Calculated properties

MnFeF5 (C2/c) was studied in r2SCAN+U, where its m_e* along c equals 6.2 mₑ and its effective mass of electrons along the crystallographic b axis equals 45 mₑ.
trigonal Br2La2Si (P-3m1) was studied in r2SCAN+rVV10, where its m_h* (ab plane) equals 1.2 mₑ and its m_h* along c equals 33 mₑ.
Within DFT-r2SCAN, orthorhombic Ca-Pd-Pt compound CaPdPt (Imma) is found to have a L* of 80, a CIE a* of 4, a colour coordinate b* of 6 and a CIE 1976 a,b chroma of 8.
Ti2NbGe2 (P4/mbm) was studied in DFT-r2SCAN, where its stiffness matrix element C11 equals 297 GPa, its stiffness matrix element C12 equals 113 GPa, its stiffness matrix element C13 equals 100 GPa, its stiffness matrix element C33 equals 208 GPa, its stiffness matrix element C44 equals 105 GPa and its stiffness matrix element C66 equals 97.0 GPa.
Within DFT-r2SCAN, tetragonal Ca-Au-Zn-Al compound Ca2Au4Zn3Al (P-4m2) is found to have a calcium 3d density of states at the Fermi energy per eV per calcium atom of 0.51, a gold 5d density of states at the Fermi energy per eV per gold atom of 0.074, a zinc 3d density of states at the Fermi energy per eV per zinc atom of 0.007 and an aluminum 3p density of states at the Fermi energy per eV per aluminum atom of 0.79.
CaY5Ru4 (P4/mmm) was studied in DFT-r2SCAN, where its number of interstitial electrons per formula unit equals 0.54.
tetragonal strontium magnesium copper silicide (SrMgCuSi2) (I-4m2) was studied in DFT-r2SCAN, where its stiffness matrix element C11 equals 125 GPa, its stiffness matrix element C12 equals 41.3 GPa, its stiffness matrix element C13 equals 37.2 GPa, its stiffness matrix element C33 equals 144 GPa, its stiffness matrix element C44 equals 59.2 GPa and its stiffness matrix element C66 equals 47.5 GPa.
Within DFT-r2SCAN, monoclinic AuS3Se2Y6 (C2/m) is found to have an imaginary part of the interband dielectric function at 0.5 eV of 37, an imaginary part of the interband dielectric function at 0.75 eV of 36, an imaginary part of the interband dielectric function at 1 eV of 34, an imaginary part of the interband dielectric function at 1.25 eV of 28, an imaginary part of the interband dielectric function at 1.5 eV of 19 and an imaginary part of the interband dielectric function at 2 eV of 10.
Within DFT-r2SCAN, tetragonal hafnium nickel phosphide (HfNiP2) (P4/nmm) is found to have a computed electronic band gap of 0.00 eV.
Within r2SCAN+U, tetragonal Br5Cs2SeU (I4mm) is found to have a normalized first moment of the occupied Se 4p projected density of states about the VBM of -0.41 eV, a Br 4p PDOS per atom integrated over occupied states of 5.3 and a normalized first moment of the occupied Br 4p projected density of states about the VBM of -2.15 eV.
Within DFT-r2SCAN, hexagonal INaO3 (P63) is found to have an energy above hull (E_hull) of 30 meV atom⁻¹, an atomisation energy per atom of 3.10 eV atom⁻¹, a density of 3.96 g/cm³ and a ΔE_f with SOC of -0.913 eV atom⁻¹. Experimentally, INaO3 (Pnma) has a formation enthalpy of -481.8 kJ/mol (298.15 K, National Bureau of Standards evaluation of thermochemical measurements). Experimentally, INaO3 (orthorhombic, Pnma) has a density of 4.28 g/cm³ (298 K).
Within DFT-r2SCAN, ScFe3Ge2 (P6/mmm) is found to have a Ge 4p PDOS per atom integrated over occupied states of 3.2 and a Ge 4p-band center vs. E_F (occupied states) of -4.11 eV.
Within r2SCAN+rVV10, orthorhombic cadmium zinc selenide (CdZnSe2) (Pmn21) is found to have an electron DOS effective mass of 0.11 mₑ, an effective conduction band density of states (300 K) of 9.8e+17 cm^-3, a splitting between the lowest and second-lowest conduction bands of 1.09 eV, an effective mass of holes of 0.65 mₑ, a density of states effective mass of holes of 0.92 mₑ and an effective density of states in the valence band at 300 K of 2.2e+19 cm^-3.
cubic barium americium titanium oxide (Ba2AmTiO6) (Fm-3m) was studied in DFT-r2SCAN, where its energy above hull (E_hull) equals 25 meV atom⁻¹, its atomisation energy per atom equals 6.03 eV atom⁻¹, its density equals 7.48 g/cm³ and its ΔE_f with SOC equals -3.262 eV atom⁻¹.
orthorhombic Y-Sc-Ni compound Y2Sc5Ni3 (Cmc21) was studied in DFT-r2SCAN, where its nearest-neighbour Sc–Ni distance equals 2.56 Å and its nearest-neighbour Y–Ni distance equals 2.90 Å.
tetragonal barium scandium bismuth oxide (BaSc2Bi2O) (P4/mmm) was studied in r2SCAN+rVV10, where its shear modulus of elasticity equals 36.7 GPa, its Young's modulus equals 91.2 GPa, its Poisson coefficient equals 0.24, its density equals 7.09 g/cm³, its bulk modulus B equals 55.6 GPa and its universal anisotropy index A^U equals 0.61.
ZrOTe (P4/nmm) was studied in r2SCAN+rVV10, where its energy above hull (E_hull) equals 21 meV atom⁻¹, its atomisation energy per atom equals 6.19 eV atom⁻¹, its density equals 6.53 g/cm³ and its ΔE_f with SOC equals -2.404 eV atom⁻¹.
Co2B (Fddd) was studied in DFT-r2SCAN, where its average volume per atom equals 8.6 Å³/atom. As measured, Co2B (I4/mcm) has a volume of 8.85 Å³/atom (diffraction).
tetragonal Y-Pd-Au-Al compound Y2Pd3AuAl4 (P-4m2) was studied in DFT-r2SCAN, where its mean Bader charge on yttrium atoms equals 1.77 e, its mean Bader charge on palladium atoms equals -2.52 e, its mean Bader charge on gold atoms equals -2.05 e and its mean Bader charge on aluminum atoms equals 1.52 e.
Within DFT-HSE06, Cu2B2Se3S (C2) is found to have a computed electronic band gap of 2.36 eV.
Within DFT-r2SCAN, orthorhombic O9P3Pr (C2221) is found to have a Pr 5d PDOS per atom integrated over occupied states of 1.1, a normalized first moment of the occupied Pr 5d projected density of states about the VBM of -3.66 eV, a P 3p PDOS per atom integrated over occupied states of 1.1, a normalized first moment of the occupied P 3p projected density of states about the VBM of -5.85 eV, an O 2p PDOS per atom integrated over occupied states of 5.0 and a normalized first moment of the occupied O 2p projected density of states about the VBM of -2.96 eV.
tetragonal cesium iron arsenide (CsFe2As2) (I4/mmm) was studied in DFT-r2SCAN, where its As 4p PDOS per atom integrated over occupied states equals 4.2 and its normalized first moment of the occupied As 4p projected density of states about the VBM equals -2.74 eV.
Within DFT-r2SCAN, Y4FeGa (P-1) is found to have an yttrium 4d density of states at the Fermi energy per eV per yttrium atom of 0.65, an iron 3d density of states at the Fermi energy per eV per iron atom of 0.47, a gallium 4s density of states at the Fermi energy per eV per gallium atom of 0.021 and a gallium 4p density of states at the Fermi energy per eV per gallium atom of 0.38.
triclinic C20H14F4N4O2 (P-1) was studied in r2SCAN+rVV10, where its enthalpy of formation equals -0.29 eV atom⁻¹.